Calculations on HfPd2NiGe2 (P-4m2) with DFT-PBEsol yield an E_f of -0.37 eV atom⁻¹.
Calculations on rhombohedral cesium iron fluoride (CsFeF6) (R-3) with DFT-PBEsol yield a Debye temperature from elastic wave velocities of 165.5 K.
With LAK, we obtain for CsNaBi2Ti4O12 (Amm2) (remark: doubtful: it includes the strain energy of another functional's geometry) an E_f of -2.66 eV atom⁻¹.
With MACE-MPA-0 (machine-learned potential), we obtain for rhombohedral mercury lead selenide (HgPb4Se5) (R-3m) an E_f of -0.46 eV atom⁻¹.
Calculations on monoclinic La6BiSbS6 (Cm) with DFT-HSE06 yield a calculated electronic band gap of 1.39 eV.
With DFT-PBEsol, we obtain for orthorhombic RuNiCu intermetallic (Imm2) a D(E) averaged from about 0.2 eV below to about 0.2 eV above EF of 1.507 states/eV per atom and an average Fermi velocity of 2.055 10⁵ m/s.
With r2SCAN+D3(BJ), we obtain for C18H10Cl2O2S2 (P-1) (at 4 GPa) a calculated electronic band gap of 1.25 eV. When C18H10Cl2O2S2 (P-1) at ambient pressure is measured, the optical gap is 2.08 eV (295 K, optical spectroscopy).
Calculations on Ni3In (Pm-3m) (+1.5% shear strain between [001] and [110]) with PET-OMat-S (machine-learned potential) yield an elastic strain energy of 0.857 meV atom⁻¹ and a tangential stress of 1.398 GPa.
With DFT-PBEsol, we obtain for GaBPAs (Pmm2) a G_Hill of 74.32 GPa, a VRH-averaged elastic modulus E of 181.0 GPa, an isotropic Poisson ratio (VRH) of 0.217, a Vickers hardness predicted by an empirical model of 11.22 GPa, an isotropic aggregate VP of 6.645 km/s and a polycrystalline shear wave velocity of 3.993 km/s.
Calculations on tetragonal chromium tin oxide (CrSn2O6) (P42/mnm) (uniaxially strained by -0.8% along [110]) with DFT-r2SCAN yield an average Poisson strain of 0.129 %.
With r2SCAN+D3(BJ), we obtain for Ca6SO2F6 (P-31m) an elastic constant C33 of 136.7 GPa, an elastic constant C44 of 58.33 GPa and an isotropic Poisson ratio (VRH) of 0.279.
With TASK, we obtain for γ-dinickel orthosilicate a largest single-site spin moment (m_max) of 1.733 Bohr magnetons. Experiment gives Ni2SiO4 (Pnma) an ordered moment of 2.03 μB (for Ni, 2 K, neutron powder diffraction).